When cubic Na2Rh (space group Fm-3m, No. 225) (at 1 gigapascals) is calculated with TASK, the net magnetic moment μ is 0.33 Bohr magnetons per atom. When cubic manganese(II) oxide (space group F-43m, No. 216) is calculated with DFT (PBEsol), the net magnetic moment μ is 2.44 Bohr magnetons per atom. We ran HSE06 hybrid DFT on tetragonal PtNi2Zn (space group I-4m2, No. 119) and found that its net magnetic moment μ is 0.43 Bohr magnetons per atom. When orthorhombic TiAg (space group Pmma, No. 51) is calculated with optB86b-vdW, the net magnetic moment μ is 0.55 Bohr magnetons per atom. When Ti2PdAg (space group Fm-3m) (on the lattice of Sc2PdAg) is calculated with HSEsol, the net magnetic moment μ is 0.79 Bohr magnetons per atom. When MnCo4Ga3 (space group R-3m) (-3.6% biaxial strain in the (0001) plane, other dimensions held) is calculated with DFT-LDA, the net magnetic moment μ is 0.54 Bohr magnetons per atom. Measurements on FePt (P4/mmm) at ambient pressure find a net moment of 1.7 μB/atom. We ran r2SCAN+SOC on L10 FePt (space group P4/mmm) (at 12 GPa) and found that its net magnetic moment μ is 1.74 Bohr magnetons per atom. We ran MS-PBEl on trigonal Au2CrO2 (space group P-3m1, No. 164) (ε_biax = -1% in the (0001) plane) (remark: doubtful: the k-mesh, or the interpolation on it, may be too coarse) and found that its net magnetic moment μ is 0.54 Bohr magnetons per atom. When rhombohedral MoHf2S6 (space group R-3, No. 148) is calculated with rVV10+SOC, the net magnetic moment μ is 0.22 Bohr magnetons per atom. We ran B3LYP on CsFeF6 (space group R-3m) and found that its net magnetic moment μ is 0.38 Bohr magnetons per atom. When monoclinic VZnBr4 (space group C2/m, No. 12) (using the VCdBr4 cell parameters) is calculated with rVV10, the net magnetic moment μ is 0.50 Bohr magnetons per atom. As measured, Co2FeSi (Fm-3m) has a saturation moment per atom of 1.5 μB (Heusler L2_1, low temperature magnetometry). We ran SCAN on cubic Co2FeSi (space group Fm-3m, No. 225) and found that its net magnetic moment μ is 1.50 Bohr magnetons per atom. When monoclinic NbPt2Ni (space group C2/m, No. 12) is calculated with DFT (PBEsol), the net magnetic moment μ is 0.04 Bohr magnetons per atom. We ran HSE06 hybrid DFT on tetragonal Pd4Ni (space group I4/mmm, No. 139) and found that its net magnetic moment μ is 0.50 Bohr magnetons per atom. We ran AM05+SOC on Co2AlSi (space group Immm) and found that its net magnetic moment μ is 0.26 Bohr magnetons per atom. We ran r2SCAN meta-GGA on hexagonal CoNi5 (space group P-6m2, No. 187) and found that its net magnetic moment μ is 0.89 Bohr magnetons per atom. When cubic CrIr3 (space group Pm-3m, No. 221) (ε_biax = -1.5% in the (110) plane) is calculated with DFT (PBEsol), the net magnetic moment μ is 0.29 Bohr magnetons per atom. We ran DFT-LDA on cubic FeZn (space group Pm-3m, No. 221) and found that its net magnetic moment μ is 0.86 Bohr magnetons per atom. When W3Co (space group Pm-3n) (on the lattice of V3Co) is calculated with SCAN, the net magnetic moment μ is 0.35 Bohr magnetons per atom. We ran DFT-LDA on monoclinic InGaAlVAs4 (space group Pm, No. 6) (+2.4% uniaxial deformation along [100], cell otherwise fixed) and found that its net magnetic moment μ is 0.25 Bohr magnetons per atom. When trigonal LiSrCuF6 (space group P312, No. 149) is calculated with r2SCAN meta-GGA, the net magnetic moment μ is 0.22 Bohr magnetons per atom. When orthorhombic Gd2MnNi2 (space group Immm, No. 71) is calculated with HSE06 hybrid DFT (remark: doubtful: it relaxed to a cell whose proportions differ from the given one's by over 8%), the net magnetic moment μ is 2.07 Bohr magnetons per atom. When IrRh5Ni3 (space group P31m) is calculated with DFT-LDA (remark: doubtful: the smearing may have much effect on the result), the net magnetic moment μ is 0.00 Bohr magnetons per atom. In the lab, MnFeB2 (alloy, Pnma) shows a saturation moment per atom of 0.6816 μB (magnetometry). We ran AM05 on orthorhombic MnFeB2 (space group Amm2, No. 38) and found that its net magnetic moment μ is 0.75 Bohr magnetons per atom. We ran r2SCAN meta-GGA on cubic MnIn4 (space group Im-3m, No. 229) and found that its net magnetic moment μ is 0.00 Bohr magnetons per atom. We ran HSE06 hybrid DFT on Fr2RhF5 (space group P4/mmm) (-3% biaxial strain in the (001) plane, other dimensions held) and found that its net magnetic moment μ is 0.00 Bohr magnetons per atom. We ran rVV10 on orthorhombic ReTiMo2Te8 (space group Pmm2, No. 25) and found that its net magnetic moment μ is 0.02 Bohr magnetons per atom. When cubic HfCo2In (space group Fm-3m, No. 225) is calculated with optB86b-vdW, the net magnetic moment μ is 0.26 Bohr magnetons per atom. When rhombohedral NaCeS2 (space group R-3m, No. 166) is calculated with r2SCAN meta-GGA, the net magnetic moment μ is 0.25 Bohr magnetons per atom. We ran r2SCAN meta-GGA on orthorhombic Fe2Co4NiPtB4 (space group Amm2, No. 38) and found that its net magnetic moment μ is 0.96 Bohr magnetons per atom. We ran BLYP on rhombohedral Bi2CrAlO6 (space group R3, No. 146) and found that its net magnetic moment μ is 0.30 Bohr magnetons per atom. When cubic Co3PdMn4 (space group Im-3m, No. 229) is calculated with DFT (PBEsol), the net magnetic moment μ is 2.13 Bohr magnetons per atom.